| formula | space group | case | theory | remark | result | experiment |
|---|---|---|---|---|---|---|
| trigonal Cs2LiMnH6 (cesium lithium manganese hydride) | P-3, no. 147 | - | r2SCANh | doubtful | theoretical largest energy gap near the Fermi level 2.054 eV | - |
| LiNbFeSn | F-43m | neutral Sn-on-Nb antisite, 32-atom cell | r2SCAN+rVV10 | doubtful | theoretical largest energy gap near the Fermi level 0.304 eV; theoretical electronic gap between occupied and empty levels 0.000 eV | - |
| tetragonal CsLi2Br3 (cesium lithium bromide) | P-4m2, no. 115 | - | r2SCAN+rVV10 | - | theoretical largest energy gap near the Fermi level 5.354 eV; theoretical electronic gap between occupied and empty levels 5.354 eV | - |
| tetragonal Zr3TiO8 (zirconium titanium oxide) | I-42m, no. 121 | - | GW (G0W0 from PBEsol) | - | theoretical largest energy gap near the Fermi level 5.278 eV; theoretical electronic gap between occupied and empty levels 5.278 eV | - |
| HfSe2 (hafnium selenide) | - | tellurium replacing selenium in a sheet, 1 of 32 replaced | HISS | - | theoretical largest energy gap near the Fermi level 1.641 eV; theoretical electronic gap between occupied and empty levels 1.641 eV | - |
| Rb2NaMnO4 | P21/m | - | HSE06 | - | theoretical largest energy gap near the Fermi level 3.685 eV; theoretical electronic gap between occupied and empty levels 3.685 eV; largest local magnetic moment (spin contribution) 1.634 μ_B | - |
| chalcopyrite AlCuS2 | I-42d, no. 122 | mercury replacing copper, doped with 10% mercury | PBEsol | - | theoretical largest energy gap near the Fermi level 1.166 eV; theoretical electronic gap between occupied and empty levels 0.000 eV | undoped AlCuS2 (chalcopyrite, I-42d): band gap = 3.5 eV (direct) |
| chalcopyrite AgAlS2 | I-42d | - | M06-SX | - | theoretical largest energy gap near the Fermi level 3.360 eV; theoretical electronic gap between occupied and empty levels 3.360 eV | band gap = 3.13 eV (chalcopyrite) |
| beta-PbO2 | P4_2/mnm, no. 136 | - | HISS | - | theoretical largest energy gap near the Fermi level 0.605 eV; theoretical electronic gap between occupied and empty levels 0.605 eV | optical gap = 1.7 eV (β) |
| monoclinic ZnMoO4 (zinc molybdenum oxide) | P2/c, no. 13 | - | DD-PBE0 | - | theoretical largest energy gap near the Fermi level 3.977 eV; theoretical electronic gap between occupied and empty levels 3.977 eV | band gap = 3.17 eV (powder, diffuse reflectance) |
| Sn3S4Se2 | - | neutral sulfur antisite on the selenium site in a sheet, calculated in a cell of 36 atoms | HSE12 | - | theoretical largest energy gap near the Fermi level 2.307 eV; theoretical electronic gap between occupied and empty levels 2.307 eV | - |
| scheelite-type MoSrO4 | I4_1/a, no. 88 | yttrium replacing molybdenum, doped with 25% yttrium | HSE06 | - | theoretical largest energy gap near the Fermi level 2.087 eV; theoretical electronic gap between occupied and empty levels 0.842 eV; total spin moment per cell 3 μ_B; largest local magnetic moment (spin contribution) 0.865 μ_B | - |
| cubic Sr6ZrO8 (strontium zirconium oxide) | Fm-3m, no. 225 | - | MVS | - | theoretical largest energy gap near the Fermi level 4.550 eV; theoretical electronic gap between occupied and empty levels 4.550 eV | - |
| Ba2VN3 | Cmce | Ge substituting for N (site 2 of 3), 1 in 12 | HSE06 | - | theoretical largest energy gap near the Fermi level 0.643 eV; theoretical electronic gap between occupied and empty levels 0.000 eV; total spin moment per cell 1 μ_B; largest local magnetic moment (spin contribution) 0.299 μ_B | - |
| α-TeO2 | - | bromine replacing oxygen, 1 of 16 replaced | optPBE-vdW | - | theoretical largest energy gap near the Fermi level 1.545 eV; theoretical electronic gap between occupied and empty levels 0.283 eV | undoped TeO2 (α, P41212): optical gap = 3.75 eV |
| monoclinic In3Ga4AlAs8 (indium gallium aluminum arsenide) | Cm, no. 8 | - | HSE06 | - | theoretical largest energy gap near the Fermi level 0.912 eV; theoretical electronic gap between occupied and empty levels 0.912 eV | - |
| orthorhombic Rb2H2SeO2Cl4 | Cmc2_1, no. 36 | nitrogen replacing oxygen (3-fold site), 1 of 8 replaced | HSE06 | doubtful: the cell's symmetry or starting geometry may have kept it from a lower structure | theoretical largest energy gap near the Fermi level 3.188 eV; theoretical electronic gap between occupied and empty levels 0.531 eV; largest local magnetic moment (spin contribution) 0.208 μ_B | - |
| orthorhombic Cs2Mn3Te4 (cesium manganese telluride) | Ibam, no. 72 | neutral cesium vacancy defect, calculated in a cell of 36 atoms | LC-ωPBE | not the ground state; doubtful: the k-mesh, or the interpolation on it, may be too coarse | theoretical largest energy gap near the Fermi level 3.284 eV | - |
| tetragonal In2S2Te | I4_1md, no. 109 | - | DSH | - | theoretical largest energy gap near the Fermi level 3.024 eV; theoretical electronic gap between occupied and empty levels 3.024 eV | - |
| rhombohedral InGa5AlAs7 (indium gallium aluminum arsenide) | R3m, no. 160 | neutral arsenic vacancy defect (site 5 of 7), calculated in a cell of 42 atoms | r²SCAN | doubtful | theoretical largest energy gap near the Fermi level 0.621 eV | - |
| cubic Cs3SO4F | P-43m, no. 215 | - | WC | - | theoretical largest energy gap near the Fermi level 4.643 eV; theoretical electronic gap between occupied and empty levels 4.643 eV | - |
| cubic AcOH | F-43m, no. 216 | sulfur replacing oxygen, 1 of 8 replaced | HSE06 | - | theoretical largest energy gap near the Fermi level 4.398 eV; theoretical electronic gap between occupied and empty levels 4.398 eV | - |
| rhombohedral Sr4N2HBr | R-3m, no. 166 | neutral strontium vacancy defect (3-fold site), calculated in a cell of 32 atoms | HSE06 | - | theoretical largest energy gap near the Fermi level 1.289 eV; theoretical electronic gap between occupied and empty levels 0.212 eV; total spin moment per cell 2 μ_B; largest local magnetic moment (spin contribution) 0.632 μ_B | - |
| Mg5P8 | C2/m | - | PBEsol | - | theoretical largest energy gap near the Fermi level 0.410 eV; theoretical electronic gap between occupied and empty levels 0.410 eV | - |